First-principles data

ZnK4P2 in R-3m, (11-20)-oriented surface, 8.5 Å thin film | DFT (PBE) | ionization potential: 2.78 eV
CdBaSbF in P4/nmm, (100)-oriented surface, 9.1 Å thin film | DFT (r2SCAN) | ionization potential: 3.21 eV
ScAsSe2Te in R3m, nanosheet, 1 monolayer | optB88-vdW (remark: doubtful) | ionization potential: 6.59 eV
galena (PbS) in Fm-3m, (110)-oriented surface, 4.2 Å thin film | SCAN | ionization potential: 5.07 eV [experimental value: PbS (Fm-3m): ionisation energy = 5 eV (photoemission threshold)]
baddeleyite-type TiO2, (001)-oriented surface, 10.0 Å thin film | DFT (PBE) | ionization potential: 7.62 eV [experimental value: TiO2 (P42/mnm): ionisation energy = 7.36 eV (single crystal, (001) face, photoelectron spectroscopy)]
tetragonal SnO, nanosheet, N = 4 layers | PBE+D3(BJ) | ionization potential: 4.20 eV [experimental value: SnO (P4/nmm): ionisation energy = 4.65 eV (film, p-type, measured in air, photoelectron spectroscopy in air)]
cubic GaP, (110)-oriented surface, 11.6 Å thin film | rSCAN | ionization potential: 5.66 eV [experimental value: ionisation energy = 6.01 eV ((110) face)]
zinc-blende GaN in F-43m, (110) surface, 6.3 Å film | DFT (LDA) | ionization potential: 6.07 eV [experimental value: GaN (P63mc): ionisation energy = 7.5 eV (p-type; sum of electron affinity and band gap)]
SiSn in P63mc, (10-10)-oriented surface, hydrogen-terminated film, 7.3 Å thick | DFT (PBEsol) | ionization potential: 4.56 eV
metacinnabar (HgS), (110)-oriented surface, 22.9 Å thin film | LAK | ionization potential: 5.83 eV [experimental value: HgS (phase not stated): ionisation energy = 5.9 eV (photoelectric threshold)]
SiGe2N4 in P21/m, (010) surface, 4.5 Å film | PBE0@PBE | ionization potential: 7.21 eV
MoWTeSe3, nanosheet | LAK (remark: doubtful) | ionization potential: 4.87 eV
Si5C in I-4m2, (100)-oriented surface, hydrogen-terminated film, 5.4 Å thick | DFT (PBE) | ionization potential: 4.07 eV
InGaAlSb3 in Imm2, (100) surface, 4.4 Å film | DFT (PBEsol) | ionization potential: 4.86 eV
CdO in P42/mnm, (100) surface, 12.2 Å film | PBE+D3 | ionization potential: 5.58 eV
BiSbSeTe2 in R3m, sheet, 2 layers | DFT (PBE) | ionization potential: 4.99 eV
MoSSe in P-3m1, nanosheet, 1 monolayer | DFT (LDA) (remark: doubtful) | ionization potential: 5.52 eV
Zn2ScTe3H in P-6m2, (11-20)-oriented surface, 9.7 Å thin film | AM05 | ionization potential: 4.66 eV
TiSnO4 in I-4m2, (100) surface, 7.6 Å film | DFT (PBE) | ionization potential: 7.04 eV
GaAl3PAs3 in R3m, (11-20) surface, 4.0 Å film | PBE+D3(BJ) | ionization potential: 5.49 eV
Na3HF2 in C2/m, (100)-oriented surface, 15.1 Å thin film | HSE06@PBE | ionization potential: 5.30 eV
In3TeSeS in Cm, nanosheet, 1 monolayer | PBE+D3(BJ) | ionization potential: 5.80 eV
BiSb in R3m, (11-20)-oriented surface, 8.8 Å thin film | hybrid DFT (HSE06) | ionization potential: 4.50 eV
SiH in P-3m1, nanosheet, N = 5 layers | r²SCAN+D3(BJ) | ionization potential: 5.29 eV